Calculated properties

## D023 Ag3Mg
DFT-PBEsol results
average volume per atom: 16.9 Å³/atom
experiment: Ag3Mg (Pm-3m): volume 17.34 Å³/atom (diffraction)

## Ca3F8Mg in Pm-3m
DFT-r2SCAN results
average volume per atom: 12.6 Å³/atom

## Ta3W2Mo in P4/mmm
DFT-PBEsol results
average volume per atom: 16.5 Å³/atom

## LuNb4Sc3Si4 in I4mm
PET-MAD-S 1.6 (machine-learned potential) results
average volume per atom: 18.8 Å³/atom

## C4Mg3N8Zn in R-3m
DFT-r2SCAN results
average volume per atom: 10.8 Å³/atom

## Ag4Al3 in Cm
DFT-r2SCAN results
average volume per atom: 16.6 Å³/atom

## half-Heusler AsIrTi
DFT (LDA) results
average volume per atom: 16.5 Å³/atom

## AuBr2Cu2I2 in Cmm2
PET-OMat-S (machine-learned potential) results
average volume per atom: 30.3 Å³/atom